We ran DFT-PBEsol on ordered PbS0.5Se0.5 (space group P4/mmm) and found that its lattice constant a is 4.249 Å, its lattice constant c is 6.004 Å, its density is 8.050 g/cm³, its mean distance to the nearest neighbour is 3.002 Å, its shortest distance from S to its first shell of neighbours is 3.002 Å and its longest distance from S to its first shell of neighbours is 3.004 Å.

When Mo4S3Se5 (space group Pm) is calculated with PBE+D3(BJ), the lattice constant a is 5.585 Å, the lattice constant b is 3.228 Å, the lattice constant c is 12.57 Å, the density is 6.411 g/cm³, the mean distance to the nearest neighbour is 2.452 Å and the β of the conventional cell is 90.46 °.

When AlBNSb (space group Pmm2) (on the lattice of AlBNAs) is calculated with PW91, the calculated band gap is 0.00 eV.

We ran PET-MAD-S 1.6 (machine-learned potential) on AsAlNSb (space group R3m) (remark: without LO-TO splitting) and found that its highest zone-center phonon frequency is 698 cm⁻¹.

We ran DFT-PBE on Ba2SnTiO6 (space group P4/mmm) (at p = 8 GPa) and found that its calculated smallest direct gap is 2.120 eV.

We ran PBE+D3(BJ) on 4H-ZnS (space group P6_3mc) (P63mc starting geometry (form 2)) (remark: doubtful: it includes the strain energy of another functional's geometry) and found that its energy relative to the P63mc (form 1) structure is 0.62 meV/atom.

When CoCuSi2 (space group Pmn2_1) is calculated with DFT-PBEsol, the density of states within about 0.2 eV of the Fermi level is 0.397 states/eV per atom.

We ran DFT-PBE on HgCdC2O6 (space group R-3) (+3% biaxial strain in the (0001) plane) and found that its mean electron effective mass is 0.55 electron masses.

We ran DFT (LDA) on ScAlO3 (space group R32) (remark: doubtful) and found that its hole mass (harmonic mean over directions) is 1.800 m_e.

When CsCl-type CsAu (space group Pm-3m) (-2.4% uniaxial strain along [001]) is calculated with DFT-PBE, the volume is 41.2 Å³ per atom. In experiments on unstrained CsAu (Pm-3m), the volume is 38.60 Å³/atom (293 K, diffraction).

When Al6AsSb5 (space group P3m1) is calculated with DFT (LDA), the formation energy is -0.17 eV per atom.

We ran HSEsol on Mg2AsCl (space group R3m) (ε_[0001] = +1.5%, uniaxial) and found that its calculated smallest direct gap is 0.536 eV.

We ran DFT-PBE on BaGe (space group Cmcm) (ε_[100] = -2%, uniaxial) and found that its density of states within about 0.2 eV of the Fermi level is 0.355 states/eV per atom, its mean Fermi velocity is 3.722 10⁵ m/s, its energy relative to the unstrained cell is 2.317 meV/atom and its uniaxial stress, positive in tension is -1.013 GPa.

We ran PET-OMat-S (machine-learned potential) on marcasite FeTe2 (ε_[010] = -3%, uniaxial) and found that its lowest optical phonon at the zone centre (negative if imaginary) is 105.9 cm⁻¹.

When Ag2PbSnS4 (space group C2/m) is calculated with DFT-PBE, the density of states within about 0.2 eV of the Fermi level is 0.215 states/eV per atom.

When Ge-I is calculated with SevenNet-0 (machine-learned potential), the volume is 23.8 Å³ per atom. When it is measured, the volume is 22.64 Å³/atom (298 K, diffraction).

We ran DFT-PBE on rhombohedral LaGaO3 (-1.2% isotropic strain within the (0001) plane) and found that its lowest optical phonon at the zone centre (negative if imaginary) is -45.06 cm⁻¹.

We ran PBE+D3 on K2Si2O5 (space group I4_1/a) (+1% isotropic strain within the (110) plane) and found that its calculated band gap is 4.59 eV.

When Cd4SSeTe2 (space group Pm) (at p = 1 GPa) is calculated with hybrid DFT (HSE06), the calculated band gap is 1.06 eV.

We ran DFT-PBE on KNaH2Te2 (space group Pm) (+3.6% uniaxial strain along [010], other dimensions held) and found that its mean distance to the nearest neighbour is 2.170 Å, its shortest distance from Na to its first shell of neighbours is 3.178 Å and its longest distance from Na to its first shell of neighbours is 4.144 Å.

We ran MACE-MPA-0 (machine-learned potential) on ZrNbCN (space group P4mm) (ε_[001] = +1.5%, uniaxial) and found that its energy relative to the unstrained cell is 3.363 meV/atom and its uniaxial stress, positive in tension is 5.724 GPa.

We ran PET-OMat-S (machine-learned potential) on α-PbO2-type SnO2 (space group Pbcn) and found that its shear modulus (Hill average) is 77.18 GPa, its Young's modulus (Hill average) is 200.6 GPa, its Poisson's ratio (Hill average) is 0.299, its longitudinal speed of sound in a polycrystal is 6.324 km/s, its transverse speed of sound in a polycrystal is 3.383 km/s and its elastic Debye temperature is 486.4 K. In the lab, SnO2 (P42/mnm) shows a shear modulus of 101.7 GPa, a Young's modulus of 263 GPa (298 K), a Poisson's ratio of 0.29 (298 K) and a Debye temperature of 570 K. In the lab, SnO2 (rutile, P42/mnm) shows a longitudinal speed of sound of 7.062 km/s (298 K, Hill average from single-crystal constants, ultrasonic pulse) and a transverse speed of sound of 3.84 km/s.

When RuP2 (space group Pnnm) (lattice fixed to that of FeP2) is calculated with PET-MAD-S 1.6+D3(BJ) (machine-learned potential), the shear modulus (Hill average) is 202.1 GPa, the Young's modulus (Hill average) is 523.9 GPa, the Poisson's ratio (Hill average) is 0.296, the longitudinal speed of sound in a polycrystal is 9.762 km/s, the transverse speed of sound in a polycrystal is 5.254 km/s and the elastic Debye temperature is 756.0 K.

When ordered Hf0.25Zr0.75O2 (space group Amm2) is calculated with DFT-PBE, the volume is 11.5 Å³ per atom.

When 2H-LiNbS2 (space group P63/mmc) is calculated with DFT-PBEsol, the density is 4.434 g/cm³, the mean distance to the nearest neighbour is 2.489 Å, the lattice constant a is 3.329 Å, the lattice constant c is 12.80 Å and the mean distance from the Li site to its 14 nearest neighbours is 2.965 Å. Experiment gives LiNbS2 (P63/mmc) a = 3.331, c = 12.9 Å (diffraction).

We ran DFT (r2SCAN) on cubic PbHfO3 and found that its formation energy is -2.83 eV per atom.

We ran PET-OMat-S+D3(BJ) (machine-learned potential) on TiSi2O6 (space group C222) (+2% isotropic strain within the (001) plane) and found that its energy relative to the unstrained cell is 4.035 meV/atom and its mean in-plane stress, positive in tension is 2.091 GPa.

We ran DFT-PBEsol on CoSbS (space group P2_13) and found that its volume is 15.9 Å³ per atom. As measured, CoSbS (Pmn21) has a volume of 17.15 Å³/atom (diffraction).

When Sc3AlN4 (space group Pm) (-3% biaxial strain in the (010) plane) is calculated with DFT-PBE, the energy relative to the unstrained cell is 13.22 meV/atom and the mean in-plane stress, positive in tension is -5.268 GPa.

We ran WC on Mn (space group Im-3m) and found that its density of states within about 0.2 eV of the Fermi level is 2.065 states/eV per atom and its mean Fermi velocity is 3.270 10⁵ m/s.

When ordered In0.2Ga0.8P (space group R3m) is calculated with DFT-PBE, the hole mass (harmonic mean over directions) is 0.217 m_e.

When Sn2GeSiTe8 (space group P-42m) is calculated with hybrid DFT (HSE06), the calculated band gap is 0.00 eV.